GGA-PBEsol gives B2 AgGd [Pm-3m] an average v_F of 3.752 10⁵ m/s and a highest spin magnetic moment among all atomic sites of 6.939 μ_B.

GGA-PBE predicts that IrTe2 [P-3m1] (+1.5% uniaxial strain along [11-20]) has a calculated band gap of 0.00 eV. As measured, unstrained IrTe2 (C2/m) has a band gap of 0 eV (a metal, no gap).

SCAN predicts that Ge4TeS3Se4 [P3m1] (on the lattice of Pt4TeS3Se4) has a near-Fermi-level density of states (DOS, window half-width ≈ 0.4 eV) of 0.374 states/eV per atom.

GGA-PBE gives NaCl-type RbBr an electron effective mass m* of 0.38 mₑ.